First-principles data

rhombohedral MgHgSe₂ (R3m, No. 160), -1.6% (0001) biaxial strain by DFT-PBE -> a 4.282 Å, unit cell dimension c 21.35 Å, volumetric mass density 5.625 g/cm3, ⟨dNN⟩ 2.618 Å, minimum distance from Se to its nearest neighbors 2.596 Å, distance from selenium to the furthest atom in its first coordination sphere 2.694 Å
monoclinic iron thiophosphate (C2/m, No. 12) by rev-vdW-DF2 (remark: not the ground state) -> a 5.855 Å, b-axis lattice constant 10.30 Å, unit cell dimension c 6.533 Å, volumetric mass density 3.232 g/cm3, ⟨dNN⟩ 2.120 Å, angle β between the conventional lattice vectors a and c 107.3 deg; vs observed: a = 5.95 Å (on the paper's own axes), density 3.1 g/cm³ (X-ray density, X-ray diffraction)
GaN (P63/mmc), at 10 GPa by DFT-PBEsol -> a 3.282 Å, unit cell dimension c 4.532 Å, volumetric mass density 6.577 g/cm3, ⟨dNN⟩ 1.895 Å, average distance from the Ga site to its 5 nearest neighbors 2.043 Å; vs observed: GaN (zincblende, wurtzite) at ambient pressure: density 6.1 g/cm³ (300 K)
trigonal RbAu₃Se₂ (P3̄m1, No. 164) by DFT-PBEsol -> a 6.012 Å, unit cell dimension c 5.372 Å, volumetric mass density 8.238 g/cm3, ⟨dNN⟩ 2.648 Å, minimum distance from Se to its nearest neighbors 2.458 Å, distance from selenium to the furthest atom in its first coordination sphere 2.458 Å; vs observed: a = 6.112, c = 5.224 Å (diffraction)
monoclinic Hf₂Sn₂S₇Se (Cm, No. 8) by DFT-PBEsol -> a 12.71 Å, b-axis lattice constant 7.250 Å, unit cell dimension c 7.288 Å, volumetric mass density 5.378 g/cm3, ⟨dNN⟩ 2.537 Å, angle β between the conventional lattice vectors a and c 124.4 deg
LiCrS2 (C2/m), +0.5% uniaxial strain along [001] by DFT-PBEsol -> a 5.812 Å, b-axis lattice constant 3.440 Å, unit cell dimension c 5.987 Å, volumetric mass density 3.414 g/cm3, ⟨dNN⟩ 2.419 Å, minimum distance from Li to its nearest neighbors 2.544 Å; vs observed: unstrained LiCrS2 (ordered NiAs type, P-3m1): density 3.26 g/cm³ (X-ray density, X-ray diffraction)
trigonal MoSTe (P3m1, No. 156), -1% (0001) biaxial strain by rVV10 -> a 3.367 Å, unit cell dimension c 26.79 Å, volumetric mass density 6.454 g/cm3, ⟨dNN⟩ 2.576 Å, minimum distance from Mo to its nearest neighbors 2.451 Å, distance from molybdenum to the furthest atom in its first coordination sphere 2.748 Å
tetragonal CaPbTi₂O₆ (P4/mmm, No. 123), pressure: 2 GPa by DFT-PBEsol -> a 5.479 Å, unit cell dimension c 3.872 Å, volumetric mass density 6.271 g/cm3, ⟨dNN⟩ 2.094 Å, minimum distance from Ca to its nearest neighbors 2.709 Å, distance from calcium to the furthest atom in its first coordination sphere 2.740 Å
orthorhombic Sr₂CaF₆ (Immm, No. 71) by DFT-PBEsol -> a 3.998 Å, b-axis lattice constant 5.657 Å, unit cell dimension c 11.95 Å, volumetric mass density 4.046 g/cm3, ⟨dNN⟩ 2.399 Å, minimum distance from F to its nearest neighbors 2.368 Å
hexagonal Ge₃As₄ (P6₃/m, No. 176) by DFT-r2SCAN -> a 10.38 Å, unit cell dimension c 4.045 Å, volumetric mass density 4.558 g/cm3, ⟨dNN⟩ 2.468 Å, minimum pair distance r_min around Ge sites 2.459 Å
orthorhombic iron monoantimonide (Cmcm, No. 63), -1.6% (001) biaxial strain by DFT-PBEsol -> a 3.902 Å, b-axis lattice constant 6.703 Å, unit cell dimension c 5.041 Å, volumetric mass density 8.948 g/cm3, ⟨dNN⟩ 2.546 Å, minimum distance from Fe to its nearest neighbors 2.520 Å; vs observed: unstrained FeSb (hexagonal, P63/mmc): density 8.05 g/cm³ (X-ray diffraction)
rhombohedral HgZnSeTe (R3m, No. 160), -1.2% (0001) biaxial strain by DFT-PBE -> a 4.348 Å, unit cell dimension c 21.62 Å, volumetric mass density 6.652 g/cm3, ⟨dNN⟩ 2.576 Å, minimum distance from Se to its nearest neighbors 2.467 Å, distance from selenium to the furthest atom in its first coordination sphere 2.703 Å
tetragonal Li₂PdH₄ (I4/mmm, No. 139), -3% (001) biaxial strain by DFT-PBE -> a 4.695 Å, unit cell dimension c 5.700 Å, volumetric mass density 3.287 g/cm3, ⟨dNN⟩ 1.797 Å, minimum distance from Pd to its nearest neighbors 1.641 Å, distance from palladium to the furthest atom in its first coordination sphere 1.641 Å
SnWO5 (Pm), -0.5% biaxial strain in the (001) plane by DFT-PBEsol -> a 3.776 Å, b-axis lattice constant 3.759 Å, unit cell dimension c 6.729 Å, volumetric mass density 6.707 g/cm3, ⟨dNN⟩ 1.896 Å, minimum distance from O to its nearest neighbors 1.798 Å
monoclinic MoTa₂VO₈ (Cm, No. 8), -1% (001) biaxial strain by DFT-PBE -> a 12.14 Å, b-axis lattice constant 3.971 Å, unit cell dimension c 6.783 Å, volumetric mass density 6.736 g/cm3, ⟨dNN⟩ 1.924 Å, minimum distance from Mo to its nearest neighbors 1.772 Å
orthorhombic AgCuO₄ (Amm2, No. 38) by DFT-PBEsol -> a 4.288 Å, b-axis lattice constant 2.932 Å, unit cell dimension c 9.941 Å, volumetric mass density 6.255 g/cm3, ⟨dNN⟩ 1.953 Å, minimum distance from Ag to its nearest neighbors 2.008 Å
Mn2SeTe (P2/m), +1.5% uniaxial strain along [001] by DFT-r2SCAN -> a 3.980 Å, b-axis lattice constant 3.981 Å, unit cell dimension c 5.719 Å, volumetric mass density 5.799 g/cm3, ⟨dNN⟩ 2.815 Å, minimum distance from Se to its nearest neighbors 2.815 Å
tetragonal K₂MgPtF₆ (I4/mmm, No. 139), pressure: 5 GPa by DFT-PBE -> a 5.563 Å, unit cell dimension c 9.543 Å, volumetric mass density 4.628 g/cm3, ⟨dNN⟩ 2.119 Å, average distance from the Pt site to its 4 nearest neighbors 1.975 Å
monoclinic Fe₃Co₃Pd₂Ni₄ (Cm, No. 8) by DFT-PBEsol -> a 4.365 Å, b-axis lattice constant 7.592 Å, unit cell dimension c 8.397 Å, volumetric mass density 9.616 g/cm3, ⟨dNN⟩ 2.479 Å, angle β between the conventional lattice vectors a and c 100.6 deg
trigonal Zn₂SeTe (P3m1, No. 156) by DFT-r2SCAN -> a 4.161 Å, unit cell dimension c 20.51 Å, volumetric mass density 5.464 g/cm3, ⟨dNN⟩ 2.514 Å, minimum distance from Se to its nearest neighbors 2.454 Å, distance from selenium to the furthest atom in its first coordination sphere 2.517 Å
HgPbO3 (R32), -1% biaxial strain in the (0001) plane by DFT-r2SCAN -> a 5.783 Å, unit cell dimension c 15.06 Å, volumetric mass density 10.41 g/cm3, ⟨dNN⟩ 2.204 Å, minimum distance from Hg to its nearest neighbors 2.248 Å, distance from mercury to the furthest atom in its first coordination sphere 2.248 Å
tetragonal ScAlN₂ (P4/mmm, No. 123), +1% (110) biaxial strain by DFT-PBE -> a 3.068 Å, unit cell dimension c 4.395 Å, volumetric mass density 4.012 g/cm3, ⟨dNN⟩ 2.152 Å, minimum distance from N to its nearest neighbors 2.152 Å, distance from nitrogen to the furthest atom in its first coordination sphere 2.198 Å
tetragonal AlCu (P4/mmm, No. 123) by DFT-PBE -> a 2.822 Å, unit cell dimension c 3.427 Å, volumetric mass density 5.508 g/cm3, ⟨dNN⟩ 2.630 Å; vs observed: AlCu (η, C2/m): density 5.31 g/cm³
orthorhombic Sn₂GeSi (Pmm2, No. 25), ε_[001] = -0.5%, uniaxial by DFT-PBE -> a 4.292 Å, b-axis lattice constant 4.352 Å, unit cell dimension c 6.160 Å, volumetric mass density 4.881 g/cm3, ⟨dNN⟩ 2.585 Å, minimum distance from Ge to its nearest neighbors 2.516 Å
tetragonal CdZn₄Te₅ (I4̄m2, No. 119) by DFT (LDA) -> a 4.299 Å, unit cell dimension c 30.54 Å, volumetric mass density 5.953 g/cm3, ⟨dNN⟩ 2.622 Å, minimum distance from Te to its nearest neighbors 2.604 Å, distance from tellurium to the furthest atom in its first coordination sphere 2.757 Å
monoclinic Ag₂CuSn (P2₁/m, No. 11), +3% (100) biaxial strain by DFT (LDA) -> a 4.659 Å, b-axis lattice constant 4.622 Å, unit cell dimension c 6.163 Å, volumetric mass density 9.960 g/cm3, ⟨dNN⟩ 2.696 Å, minimum distance from Ag to its nearest neighbors 2.666 Å
trigonal GaBNP (P3m1, No. 156) by DFT-PBE -> a 3.209 Å, unit cell dimension c 5.393 Å, volumetric mass density 4.333 g/cm3, ⟨dNN⟩ 1.786 Å, minimum distance from B to its nearest neighbors 1.584 Å, distance from boron to the furthest atom in its first coordination sphere 1.584 Å
SnP3 (R-3m), at 4 GPa by DFT-PBE -> a 7.373 Å, unit cell dimension c 10.11 Å, volumetric mass density 4.429 g/cm3, ⟨dNN⟩ 2.339 Å, minimum distance from P to its nearest neighbors 2.236 Å, distance from phosphorus to the furthest atom in its first coordination sphere 2.236 Å; vs observed: SnP3 (R-3m) at ambient pressure: density 4.1 g/cm³ (273 K); SnP3 (SnP3 type, R-3m) at ambient pressure: a = 7.378, c = 10.512 Å (hexagonal axes)
RuNiGe2 (Pmn21) by DFT-r2SCAN -> a 3.165 Å, b-axis lattice constant 5.592 Å, unit cell dimension c 6.372 Å, volumetric mass density 8.982 g/cm3, ⟨dNN⟩ 2.405 Å, minimum distance from Ni to its nearest neighbors 2.418 Å
tetragonal TiCo₂Al (P4/mmm, No. 123), +1% (001) biaxial strain by DFT-PBE -> a 2.975 Å, unit cell dimension c 5.707 Å, volumetric mass density 6.336 g/cm3, ⟨dNN⟩ 2.541 Å, minimum distance from Al to its nearest neighbors 2.544 Å, distance from aluminum to the furthest atom in its first coordination sphere 2.544 Å
WMoN2 (Cc), +1.5% biaxial strain in the (010) plane by DFT-r2SCAN -> a 5.826 Å, b-axis lattice constant 9.912 Å, unit cell dimension c 5.744 Å, volumetric mass density 12.33 g/cm3, ⟨dNN⟩ 2.163 Å, minimum distance from Mo to its nearest neighbors 2.141 Å
Zn2SSe (P3m1), -0.75% biaxial strain in the (0001) plane by DFT (LDA) -> a 3.810 Å, unit cell dimension c 6.347 Å, volumetric mass density 5.031 g/cm3, ⟨dNN⟩ 2.321 Å, minimum distance from S to its nearest neighbors 2.293 Å, distance from sulfur to the furthest atom in its first coordination sphere 2.318 Å